formula & symmetry & system & theory & result & measured \\
\hline
In4GaSc3N8 & P3m1 & - & PET-OMAD-S (machine-learned potential) & minimum optical phonon frequency ω$_{min}$ at the Γ point (imaginary modes negative) 40.21 cm⁻¹ & - \\
CsCdBr3 & P63/mmc & - & r2SCAN & minimum optical phonon frequency ω$_{min}$ at the Γ point (imaginary modes negative) 25.04 cm⁻¹; average ε$_∞$ 3.182; long-wavelength refractive index n$_∞$ averaged over polarisation directions 1.784; birefringence (n$_e$ − n$_o$) 0.054 & refractive index = 1.76 (at 1000 nm, quoted in a review table) \\
GaAl3As4 & Amm2 & +3% uniaxial strain along [100], other dimensions held & r²SCAN+D3(BJ)-ATM & minimum optical phonon frequency ω$_{min}$ at the Γ point (imaginary modes negative) 71.33 cm⁻¹ & - \\
scandium titanium indium carbide (ScTiInC) & #187 & - & PET-OMat-S (machine-learned potential) & minimum optical phonon frequency ω$_{min}$ at the Γ point (imaginary modes negative) 56.10 cm⁻¹ & - \\
LaAu intermetallic & #63 & - & r2SCAN & minimum optical phonon frequency ω$_{min}$ at the Γ point (imaginary modes negative) 60.21 cm⁻¹ & - \\
rutile VO2 & P42/mnm & - & PBEsol & minimum optical phonon frequency ω$_{min}$ at the Γ point (imaginary modes negative) -236.9 cm⁻¹ & - \\
GeSiO4 & P-421m & +1% uniaxial strain along [001] & PBEsol & minimum optical phonon frequency ω$_{min}$ at the Γ point (imaginary modes negative) 188.7 cm⁻¹; average ε$_∞$ 3.925; long-wavelength refractive index n$_∞$ averaged over polarisation directions 1.981; birefringence (n$_e$ − n$_o$) 0.076 & - \\
tin germanide (SnGe$_3$) & #186 & +1% isotropic strain within the (0001) plane & r2SCAN & minimum optical phonon frequency ω$_{min}$ at the Γ point (imaginary modes negative) 41.73 cm⁻¹ & - \\
orthorhombic PbF$_2$ & - & - & PBEsol & minimum optical phonon frequency ω$_{min}$ at the Γ point (imaginary modes negative) 22.87 cm⁻¹; average ε$_∞$ 3.719; long-wavelength refractive index n$_∞$ averaged over polarisation directions 1.929 & refractive index = 1.847 (at 589 nm, cation coordination 9, mean if anisotropic); PbF2 (phase not stated): electronic permittivity = 3.08 \\
half-Heusler TiNiSn & F-43m & +2.25% biaxial strain in the (001) plane & LDA & minimum optical phonon frequency ω$_{min}$ at the Γ point (imaginary modes negative) 212.0 cm⁻¹ & - \\
WMo intermetallic & #65 & - & PBE & minimum optical phonon frequency ω$_{min}$ at the Γ point (imaginary modes negative) 137.8 cm⁻¹ & - \\
Ge$_3$Si$_5$ & #25 & +1.5% isotropic strain within the (001) plane & GFN1-xTB (tight binding) & minimum optical phonon frequency ω$_{min}$ at the Γ point (imaginary modes negative) 82.42 cm⁻¹ & - \\
GeSi$_3$O$_8$ & #65 & +0.5% isotropic strain within the (001) plane & PBEsol & minimum optical phonon frequency ω$_{min}$ at the Γ point (imaginary modes negative) 202.9 cm⁻¹; average ε$_∞$ 3.677; long-wavelength refractive index n$_∞$ averaged over polarisation directions 1.918 & - \\
rhombohedral MoCdLa$_2$O$_6$ & R-3 & - & MACE-MPA-0 (machine-learned potential) & minimum optical phonon frequency ω$_{min}$ at the Γ point (imaginary modes negative) 52.85 cm⁻¹ & - \\
Zn2SSe & P-4m2 & - & PBE & minimum optical phonon frequency ω$_{min}$ at the Γ point (imaginary modes negative) 79.26 cm⁻¹; average ε$_∞$ 6.612; long-wavelength refractive index n$_∞$ averaged over polarisation directions 2.571 & - \\
hafnium titanium boride (HfTiB$_4$) & #191 & +2.4% uniaxial deformation along [0001] & r2SCAN & minimum optical phonon frequency ω$_{min}$ at the Γ point (imaginary modes negative) 213.4 cm⁻¹ & - \\
scandium aluminum nitride (Sc$_2$AlN$_3$) & #71 & at the lattice parameters of Sc$_2$GaN$_3$ & PBE & minimum optical phonon frequency ω$_{min}$ at the Γ point (imaginary modes negative) -106.9 cm⁻¹; average ε$_∞$ 9.156; long-wavelength refractive index n$_∞$ averaged over polarisation directions 3.026 & - \\
aluminum gallium nitride (Al$_3$GaN$_4$) & #221 & under an applied pressure of 4 GPa & PET-OMat-S (machine-learned potential) & minimum optical phonon frequency ω$_{min}$ at the Γ point (imaginary modes negative) 213.2 cm⁻¹ & - \\
gallium aluminum sulfide (GaAl$_3$S$_6$) & #8 & - & SevenNet-0 (machine-learned potential) & minimum optical phonon frequency ω$_{min}$ at the Γ point (imaginary modes negative) 63.10 cm⁻¹ & - \\
ZrSSe & - & sheet, +2% biaxial strain in its plane & PBEsol & minimum optical phonon frequency ω$_{min}$ at the Γ point (imaginary modes negative) 114.3 cm⁻¹ & - \\
scandium indium nitride (ScInN$_2$) & #166 & -4.5% uniaxial deformation along [0001] & PBEsol & minimum optical phonon frequency ω$_{min}$ at the Γ point (imaginary modes negative) 152.7 cm⁻¹; average ε$_∞$ 9.092 & - \\
Mg2Hg4S3Te3 & P3m1 & - & PET-MAD-S 1.6 (machine-learned potential) & minimum optical phonon frequency ω$_{min}$ at the Γ point (imaginary modes negative) 14.91 cm⁻¹ & - \\
Pt$_2$Al$_3$ intermetallic & #164 & -0.8% isotropic strain within the (0001) plane & PBEsol & minimum optical phonon frequency ω$_{min}$ at the Γ point (imaginary modes negative) 113.2 cm⁻¹ & - \\
2H-GaS & - & +2% isotropic strain within the (0001) plane & MACE-MPA-0+D3(BJ) (machine-learned potential) & minimum optical phonon frequency ω$_{min}$ at the Γ point (imaginary modes negative) 24.80 cm⁻¹ & - \\